Calculated properties

formula & symmetry & system & theory & remark & result & observed \\
\hline
LiSmS2 & R-3m & +3.38% shear strain between [0001] and [11-20] & SevenNet-0 (machine-learned potential) & - & strain-induced change in total energy 0.884 meV per atom; shear component of the stress tensor 0.405 GPa & - \\
trigonal SrCa2P2 & No. 164 & - & r2SCAN meta-GGA & - & bulk modulus B 44 GPa & - \\
CsCl-type CoSi & No. 221 & - & HSE06 hybrid DFT & - & magnetization M 0.47 μ_B/atom & - \\
tetragonal SrNiSi & No. 129 & biaxial ε_∥ = -1%, (001) plane & r2SCAN meta-GGA & - & a 3.944 angstrom; lattice parameter c 8.984 angstrom; theoretical density 4.145 g/cm³; mean NN distance 2.576 angstrom; d_min(Sr–first shell) 3.192 angstrom; maximum first-shell bond length around strontium 3.323 angstrom & - \\
trigonal Zr3Pt2 & No. 164 & - & HSE06 hybrid DFT & without LO-TO splitting & highest phonon wavenumber at q = 0 (without LO–TO splitting) 184 cm-1 & - \\
trigonal NaLiMgTe2 & No. 156 & - & DFT (PBEsol) & - & formation energy per atom -0.94 eV atom⁻¹ & - \\
Ag4Au2TaNbS8 & P-4m2 & -3% biaxial strain in the (001) plane, other dimensions held & HSE06 hybrid DFT & - & mean NN distance 2.396 angstrom; d_min(S–first shell) 2.329 angstrom; maximum first-shell bond length around sulfur 2.522 angstrom & - \\
trigonal CdHgBe2Te4 & No. 156 & - & DFT (PBEsol) & - & calculated minimum direct energy gap 0.559 eV & - \\
monoclinic TiPt & No. 11 & - & r2SCAN meta-GGA & - & volume 15.5 A^3/atom & TiPt (Pm-3m): volume 16.26 Å³/atom (diffraction) \\
orthorhombic MgAgAl & No. 74 & - & EAM (force field) & - & max. Γ phonon freq. (computed cell) 349.2 cm-1 & - \\
L12 Fe3Ga & No. 221 & biaxial ε_∥ = +1%, (001) plane & vdW-DF2 & - & magnetization M 1.74 μ_B/atom & - \\
LaIr3Pt2 & P6/mmm & - & DFT (PBEsol) & - & volume 17.7 A^3/atom & - \\